Within GFN1-xTB (tight binding), β-gallium oxide (+2% strain applied along the [010] axis) is found to have an energy relative to the unstrained cell of 2.045 meV/atom and a uniaxial stress, positive in tension of 2.874 GPa.
Within LAK, TiCrN$_2$ (P$\bar{3}$m1, No. 164) (P = 15 GPa) (remark: doubtful) is found to have a density of states within about 0.2 eV of the Fermi level of 0.435 states/eV per atom and a mean Fermi velocity of 2.553 10⁵ m/s.
Within HSE06@PBE, Al2SiO5 (Cmcm) is found to have a calculated band gap of 7.26 eV. In the lab, Al2SiO5 (Pnma) shows a band gap of 9.1 eV (single crystal, XPS valence edge plus core-level electron energy loss onset).
Within GGA-PBE, rhombohedral lanthanum ferrite (ferromagnetic) is found to have a magnetic moment of 0.69 μB/atom. Experiment gives LaFeO3 (orthorhombic perovskite, Pnma) a saturation moment per atom of 0.0088 μB (single crystal, in a saturating field, weak ferromagnetic moment of canted antiferromagnet, bulk).
Hf$_2$IrAgSn$_2$ (R3m, No. 160) was studied in LDA, where its elastic constant C13 equals 91.98 GPa, its elastic constant C33 equals 236.6 GPa, its elastic constant C44 equals 56.60 GPa, its Poisson's ratio (Hill average) equals 0.306, its longitudinal speed of sound in a polycrystal equals 4.352 km/s and its transverse speed of sound in a polycrystal equals 2.302 km/s.
Ge2SbInS5 (P3m1) was studied in r²SCAN+rVV10+SOC (remark: doubtful: the gap is so narrow that the bands may be crossed or inverted), where its calculated band gap equals 0.03 eV.
Within r²SCAN, TiIn (P4/mmm, No. 123) is found to have a lowest optical phonon at the zone centre (negative if imaginary) of 170.9 cm⁻¹.
Within PW91, GaAl$_2$AsSb$_2$ (Pm, No. 6) is found to have a hole mass (harmonic mean over directions) of 0.263 m_e.
BaSrCuO3 (Imm2) was studied in CHGNet 0.3.0 (machine-learned potential), where its volume equals 16.3 Å³/atom.
Within MACE-MPA-0 (machine-learned potential), PtAl2 (P4/mmm) (remark: doubtful: it relaxed to a cell whose proportions differ from the given one's by over 8%) is found to have a lowest optical phonon at the zone centre (negative if imaginary) of 88.22 cm⁻¹.
SnSb$_7$ (R3m, No. 160) (-0.5% strain applied along the [11$\bar{2}$0] axis) was studied in LDA, where its volume equals 29.2 Å³/atom.
ordered W$_{0.5}$Mo$_{0.5}$N (P6$_3$/mmc, No. 194) ((0001)-plane biaxial strain: +1.5%) was studied in PET-OMat-S (machine-learned potential), where its volume equals 10.4 Å³/atom.
Within PET-OMat-S (machine-learned potential), Ga2PAs (P3m1) (-1% biaxial strain in the (10-10) plane) is found to have an energy relative to the unstrained cell of 2.051 meV/atom and a mean in-plane stress, positive in tension of -1.490 GPa.
Within PET-OMAD-S (machine-learned potential), Hf$_4$MoTa$_5$Si$_6$ (P3, No. 143) is found to have an elastic constant C44 of 58.76 GPa.
W$_7$Nb (P$\bar{4}$m2, No. 115) (+1.6% strain applied along the [100] axis) was studied in GGA-PBEsol, where its calculated band gap equals 0.00 eV.
Within GGA-PBE, Sc3Ga2AlN6 (Cm) (+1.6% biaxial strain in the (100) plane, other dimensions held) is found to have a static dielectric constant of 14.2.
ordered Mo$_{0.5}$W$_{0.5}$S$_2$ (P$\bar{6}$m2, No. 187) ((0001)-plane biaxial strain: -1%) was studied in PET-MAD-S 1.6+D3(BJ) (machine-learned potential) (remark: without LO-TO splitting), where its highest zone-center phonon equals 447 cm-1.
Within GGA-PBE, Pb2TiTaO6 (P4/mmm) (+0.8% uniaxial strain along [110]) is found to have a volume of 13.2 Å³/atom.
Within LDA, HfNiSi (F-43m) is found to have a formation energy of -0.89 eV/atom.
Ba$_2$CdSnH$_8$ (P4mm, No. 99) ((001)-plane biaxial strain: -3%) was studied in r²SCAN+D3(BJ) (remark: doubtful), where its density of states within about 0.4 eV of the Fermi level equals 0.064 states/eV per atom.
Within r²SCAN+D3(BJ), calcium fluoride (Fm$\bar{3}$m, No. 225) (+2% strain applied along the [001] axis) is found to have an energy relative to the unstrained cell of 2.222 meV/atom and a uniaxial stress, positive in tension of 2.961 GPa.
Within GGA-PBEsol, TaVSe$_5$ (I4mm, No. 107) (P = 4 GPa) is found to have a lattice constant a of 6.601 Å, a lattice constant c of 10.52 Å, a density of 4.540 g/cm³, a mean distance to the nearest neighbour of 2.278 Å, a shortest distance from Ta to its first shell of neighbours of 2.305 Å and a longest distance from Ta to its first shell of neighbours of 2.417 Å.
Within PET-OMAD-S (machine-learned potential), Cd$_3$Mg$_3$SSe$_5$ (P3m1, No. 156) is found to have an elastic constant C44 of 12.03 GPa, a Poisson's ratio (Hill average) of 0.376, a longitudinal speed of sound in a polycrystal of 3.938 km/s, a transverse speed of sound in a polycrystal of 1.755 km/s and an elastic Debye temperature of 197.6 K.
Within GGA-PBE, Ag5Ti2F13 (C2/m) (+1% biaxial strain in the (001) plane) is found to have a volume of 14.6 Å³/atom.
Within MACE-MPA-0 (machine-learned potential), Mn2FeNi (P4/mmm) (-0.75% uniaxial strain along [110]) is found to have an energy relative to the unstrained cell of 0.221 meV/atom and a uniaxial stress, positive in tension of -0.769 GPa.
tungsten trioxide (Pm$\bar{3}$m, No. 221) ((001)-plane biaxial strain: -1%) was studied in HSE06@PBE, where its calculated band gap equals 2.21 eV. Measurements on unstrained WO3 (phase not stated) find a band gap of 2.6 eV (direct).
ordered Ge$_{0.25}$Si$_{0.75}$ (P2/m, No. 10) (-1% strain applied along the [100] axis) was studied in PET-OMAD-S (machine-learned potential), where its volume equals 20.5 Å³/atom.
Within PET-OMat-S (machine-learned potential), delta-zirconium dihydride is found to have a volume of 9.3 Å³/atom. Measurements on ZrH2 (I4/mmm) find a volume of 9.25 Å³/atom (diffraction).
Within PW91, Mn6ZnSnC2 (P4/mmm) (+3.6% uniaxial strain along [100]) is found to have a density of states within about 0.2 eV of the Fermi level of 0.918 states/eV per atom, a spin polarisation near the Fermi level of -35.14 % and a largest spin moment on one atom of 1.691 μB.
ordered CdTe$_{0.5}$Se$_{0.5}$ (P4mm, No. 99) was studied in rVV10, where its density of states within about 0.4 eV of the Fermi level equals 0.204 states/eV per atom and its highest zone-centre vibration of the computed cell equals 165.5 cm⁻¹.
h-magnesium oxide was studied in GW (G0W0 from PBE), where its calculated smallest direct gap equals 5.515 eV. Measurements on MgO (Fm-3m) find a band gap of 7.7 eV (direct, optical).
Within GGA-PBE, a 2D slab of TiPtSTe$_3$ (in-plane ε$_{xx}$ = ε$_{yy}$ = -1.5%) is found to have a density of states within about 0.2 eV of the Fermi level of 0.283 states/eV per atom.